formula & space group & system & measured & functional & remark & result \\
\hline
MnCo$_{5}$Ni$_{4}$ & Pmmm & - & - & DFT-PBEsol & doubtful & energy of formation 0.0 eV per atom \\
ScTaCo2Bi2 & Pmn21 & - & - & HISS+SOC & - & calculated smallest direct gap 1.031 eV \\
Mg2Zn6S5Se3 & P3m1 & Li substituting for Zn (site 3 of 6), 1 in 18 & - & DFT-HSE06 & doubtful: it includes the strain energy of another functional's geometry & substitution energy 0.9 eV \\
Bi2Te2Se & P21/m & (001) surface, 11.9 Å film & bulk Bi2Te2Se (kawazulite, rhombohedral tetradymite-type, R-3m): band gap 0.3 eV (single crystal, 295 K, infrared reflectance with Kramers-Kronig analysis) & HISS & - & calculated band gap 0.8 eV \\
MgZn$_{5}$STe$_{4}$Se & Pm & - & - & DFT-HSE06 & - & volume 27 Å³ per atom \\
BaPt$_{2}$Ga$_{2}$ & P4/nmm & neutral Ga vacancy (5-fold site), 30-atom cell & - & r2SCAN+SOC & - & density of states within about 0.4 eV of the Fermi level 0.486 states/eV per atom \\
Sr$_{2}$HfS$_{4}$ & Pbam & F dopant on a S site (next to 2 Hf), 1 in 16 & - & DFT-PBEsol & doubtful & net spin moment of the cell 0.142 μB; largest spin moment on one atom 0.036 μB \\
PdCuF$_{6}$ & R$\bar{3}$ & Cd dopant on a Cu site, 1 in 4 & - & vdW-DF-C09 & - & density of states within about 0.4 eV of the Fermi level 0.321 states/eV per atom; spin polarisation near the Fermi level -65.78 %; net spin moment of the cell 2.987 μB; largest spin moment on one atom 0.637 μB \\